Benchmark for SrTeO4 (Pbcn)

Volume: calculated: GGA-PBEsol 15.36 Å³/atom; r²SCAN 15.43 Å³/atom; PBE0 15.4 Å³/atom; r2SCANh 15.3 Å³/atom; MACE-MPA-0 (machine-learned potential) 15.98 Å³/atom; r2SCAN+D3(BJ)-ATM 15.29 Å³/atom; HSE 15.41 Å³/atom; r2SCAN+rVV10 15.21 Å³/atom | lab: 15.40 Å³/atom (295 K, diffraction)